- LiMg<sub>2</sub>PSb (Cmcm), wavelength: 1064, thickness: 10: r2SCAN contrast of the reflectance between polarisations at 1064 nm 89 points
- BaPt<sub>2</sub>S<sub>3</sub> (P4<sub>1</sub>2<sub>1</sub>2): r2SCAN bulk modulus 71 GPa
- La<sub>4</sub>Tl<sub>3</sub> (I4/mmm): r2SCAN ratio of the second-greatest to the greatest of the three principal plasma energies 1, share of sunlight that a flat surface absorbs 39 %, transmittance of daylight through a film 10 nm thick 25 %, plasmonic quality −ε1/ε2 at 350 nm 0.49, reflectance at 350 nm 51 %, contrast of the reflectance between polarisations at 350 nm 0 points
- BIr<sub>3</sub>Sc (Pm-3m), (210) face: r²SCAN+rVV10 work function 4.5 eV
- BeO<sub>3</sub>Zn<sub>2</sub> (Imm2), temperature: 300: r2SCAN lattice thermal conductivity along c at 300 K by the Boltzmann equation in r2SCAN 20.68 W/(m K)
- SnGeSeS (P21/m): HSE06 theoretical least direct gap 1.50 eV
- CsInTe<sub>2</sub> (I4/mcm): r²SCAN+rVV10 density 5.38 g/cm³, energy above competing phases -71 meV/atom, cohesive energy 3.03 eV/atom
- CuRbSe (P6<sub>3</sub>/mmc), (11-24) face: r²SCAN+rVV10 surface energy 0.4 J/m2
- BiO<sub>6</sub>Sn<sub>2</sub> (P4<sub>2</sub>/mnm): r²SCAN, from the Fermi surface mean plasma frequency 2.17 eV
- Cd<sub>3</sub>Se<sub>4</sub>Zn (P-43m): r2SCAN net magnetic moment 0.0 μB/atom
- KNaNi2O4 (P21/c): r²SCAN+U bulk modulus 121 GPa
- KW3Te3 (P63/m): r²SCAN+rVV10 density 8.69 g/cm³, energy above competing phases -32 meV/atom, cohesive energy 5.18 eV/atom, states at Fermi level 0.16 per eV per atom
- RuTc<sub>3</sub>Y<sub>2</sub> (P6<sub>3</sub>/mmc), (0001) face: r2SCAN work function 2.6 eV
- Ni2IrSn4 (R-3m), spin-orbit: if heavy: the Boltzmann equation for a metal (r²SCAN, scaled by Ziman's formula, with PBEsol's spin-orbit correction) phonon-limited resistivity at 77 K by Ziman's formula in r2SCAN, with any correction for spin-orbit coupling 1.87 μΩ cm
- LuO<sub>4</sub>P (P6<sub>2</sub>22): r2SCAN (remark: without LO-TO splitting) highest zone-center phonon frequency 1143 cm-1; vs measured: LuO4P (I41/amd): highest zone-centre phonon 1067 cm⁻¹ (295 K, micro-Raman)
- FO<sub>4</sub>Tm<sub>3</sub> (R-3m): HSE06 (remark: 4f levels left out) theoretical least direct gap 6.04 eV
- LiMoO<sub>2</sub> (P-1): HSE06 theoretical least direct gap 1.95 eV, density 6.17 g/cm³, energy above competing phases -20 meV/atom
- LiY3O3N (Pm-3m): r2SCAN least plasma energy over polarisations 4.44 eV, ratio of the second-greatest to the greatest of the three principal plasma energies 1, share of sunlight that a flat surface absorbs 44 %, transmittance of daylight through a film 10 nm thick 84 %, plasmonic quality −ε1/ε2 at 633 nm 0.00, reflectance at 633 nm 10 %
- La6Ir3O (Cmc21): r2SCAN density 8.37 g/cm³, energy above competing phases 19 meV/atom, cohesive energy 5.97 eV/atom, states at Fermi level 0.67 per eV per atom
- Mg2Zr4Pt4Sn5 (R3m): r2SCAN volume 22 Å³/atom
- 3C-CSi (F-43m): r2SCAN volume 10 Å³/atom; vs measured: volume 10.35 Å³/atom (diffraction)
- In<sub>4</sub>S<sub>3</sub>Se (P6<sub>3</sub>/mmc): r²SCAN+rVV10 bulk modulus 30 GPa
- AgBa<sub>2</sub>F<sub>8</sub> (Immm), (112) face: r2SCAN ionization energy 7.6 eV
- OsSc<sub>6</sub>Te<sub>2</sub> (P-62m): r²SCAN+rVV10 formation energy -0.8 eV/atom
- Cr5Ge3 (I4/mcm): r2SCAN formation energy 0.0 eV/atom
- HP3-S<sub>2</sub>Si: HSE06 theoretical band gap 4.0 eV
- Ga<sub>6</sub>N<sub>5</sub>O (R3m), (10-11) face: r2SCAN surface energy 1.7 J/m2
- NdO<sub>6</sub>TaTi (C2): r²SCANh (remark: without LO-TO splitting) highest zone-center phonon frequency 794 cm-1
- RbInTe2 (I4/mcm): r²SCAN+rVV10 volume 36 Å³/atom
- K2NiF6 (P-3m1), temperature: 300: Boltzmann equation in r²SCAN mean lattice thermal conductivity in r2SCAN at 300 K 0.93 W/(m K), lattice thermal conductivity in its worst direction at 300 K by the Boltzmann equation in r2SCAN 0.77 W/(m K), ratio of the best direction's lattice thermal conductivity to the worst's at 300 K by the Boltzmann equation in r2SCAN 1.31, mean width of the phonons, as a share of their frequency, at 300 K by the Boltzmann equation in r2SCAN 7.80 %, share of the lattice thermal conductivity that is tunnelling between modes at 300 K by the Boltzmann equation in r2SCAN 27.00 %
- Bi<sub>4</sub>Cl<sub>2</sub>O<sub>4</sub>Te (I4/mmm): r2SCAN volume 20 Å³/atom
- GeS<sub>2</sub>Sn (P2<sub>1</sub>/c), temperature: 600, bands: hse06, carriers: electrons, doping: 19: strained cells' levels (r²SCAN, without spin-orbit coupling) electrons' deformation potential 4.3 eV